DFT results

Crystal  Symmetry  Case  Method  Remark  Result  measured
fluorite-type CoSi2  Fm-3m  -1.5% biaxial strain parallel to (111), zero out-of-plane strain  r2SCAN  -  density of states within about 0.2 eV of the Fermi level 0.311 states/eV per atom; mean Fermi velocity 8.059 10⁵ m/s; mean in-plane stress, positive in tension -7.525 GPa  -
TiPtSTe3  -  atomically thin sheet, biaxially strained in plane by +1.5%  PBE  doubtful  density of states within about 0.2 eV of the Fermi level 0.191 states/eV per atom  -
TiNbRu4Al2  R-3m  -  r2SCAN  -  density of states within about 0.2 eV of the Fermi level 0.543 states/eV per atom  -
Sr2FeNiO6  P4/mmm  under +3.38% shear between [001] and [100]  PBE  -  density of states within about 0.2 eV of the Fermi level 0.611 states/eV per atom; largest spin moment on one atom 2.673 μB; energy relative to the unstrained cell 3.629 meV/atom; shear stress 3.047 GPa  -
Nb3V3Sn2  R32  +0.8% biaxial strain in the (0001) plane  LDA  -  density of states within about 0.2 eV of the Fermi level 1.323 states/eV per atom; energy relative to the unstrained cell 0.894 meV/atom; mean in-plane stress, positive in tension 1.624 GPa  -
Li2Cd2NSb  R3m  -  SCAN  -  density of states within about 0.2 eV of the Fermi level 0.174 states/eV per atom  -
PtNiTe2  R3m  +1% biaxial strain in the (0001) plane, other dimensions held  LDA  -  density of states within about 0.2 eV of the Fermi level 0.511 states/eV per atom; mean Fermi velocity 6.823 10⁵ m/s; energy relative to the unstrained cell 2.742 meV/atom; mean in-plane stress, positive in tension 2.164 GPa  -
bct Sn  I4/mmm  started as I4/mmm  PBE  -  density of states within about 0.2 eV of the Fermi level 0.549 states/eV per atom; energy relative to the β-tin structure 18.52 meV/atom  -
GaAs  P63/mmc  -  WC  -  density of states within about 0.2 eV of the Fermi level 0.460 states/eV per atom; mean Fermi velocity 8.106 10⁵ m/s  -
WMoPtSi3  Amm2  using the WMoGeSi3 cell parameters  TPSS  -  density of states within about 0.2 eV of the Fermi level 0.710 states/eV per atom  -
MnO2  I41/amd  -  PBE+D3(BJ)  not the ground state; doubtful: the average over energy may be far from the value at the Fermi level itself, and can even change the other way  density of states within about 0.2 eV of the Fermi level 0.129 states/eV per atom; spin polarisation near the Fermi level 96.35 %  -
MoAl2  Fm-3m  -  PBEsol  -  density of states within about 0.2 eV of the Fermi level 1.145 states/eV per atom; mean Fermi velocity 3.629 10⁵ m/s; spin polarisation near the Fermi level -9.33 %  -
SnSiS4  F-43m  -  PBEsol  -  density of states within about 0.2 eV of the Fermi level 1.097 states/eV per atom  -
1T-TiSe2  -  -  rev-vdW-DF2  doubtful: the average over energy may be far from the value at the Fermi level itself, and can even change the other way  density of states within about 0.2 eV of the Fermi level 0.339 states/eV per atom  -
Sn2S2SeTe  P3m1  -  r2SCAN+D3(BJ)  -  density of states within about 0.2 eV of the Fermi level 0.215 states/eV per atom  -
ordered W0.25Mo0.75N  P-3m1  ε_[1-100] = +2%, uniaxial  PBE  -  density of states within about 0.2 eV of the Fermi level 0.434 states/eV per atom; energy relative to the unstrained cell 5.719 meV/atom; uniaxial stress, positive in tension 9.101 GPa  -
Ru2MnPt3Ni2  Cmmm  -  PBEsol  -  density of states within about 0.2 eV of the Fermi level 1.496 states/eV per atom; spin polarisation near the Fermi level -1.60 %; largest spin moment on one atom 2.618 μB  -
Ti2Rh  I4/mcm  using the Zr2Rh cell parameters  r2SCAN  -  density of states within about 0.2 eV of the Fermi level 1.337 states/eV per atom  -
NbVGa6  C2/m  -  PBE  -  density of states within about 0.2 eV of the Fermi level 0.230 states/eV per atom  -
WMo  Cmmm  -  TPSS  -  density of states within about 0.2 eV of the Fermi level 0.534 states/eV per atom; mean Fermi velocity 7.688 10⁵ m/s  -
La2TiCoO6  Fm-3m  -  r2SCAN  -  density of states within about 0.2 eV of the Fermi level 0.471 states/eV per atom; spin polarisation near the Fermi level -100 %; largest spin moment on one atom 2.659 μB  La2TiCoO6 (P21/c): ordered moment = 2.88 μB (for Co, 1.5 K, neutron powder diffraction)
Pd2Ge  P6_3/mmc  -  revTPSS  -  density of states within about 0.2 eV of the Fermi level 0.522 states/eV per atom  -
Au5Ag2  R-3m  -  r2SCAN+rVV10  -  density of states within about 0.2 eV of the Fermi level 0.271 states/eV per atom  -
ordered PtGe0.25Si0.75  Pm  uniaxially strained by +1% along [010], zero transverse strain  PBEsol  -  density of states within about 0.2 eV of the Fermi level 0.233 states/eV per atom; energy relative to the unstrained cell 1.126 meV/atom; uniaxial stress, positive in tension 2.409 GPa  -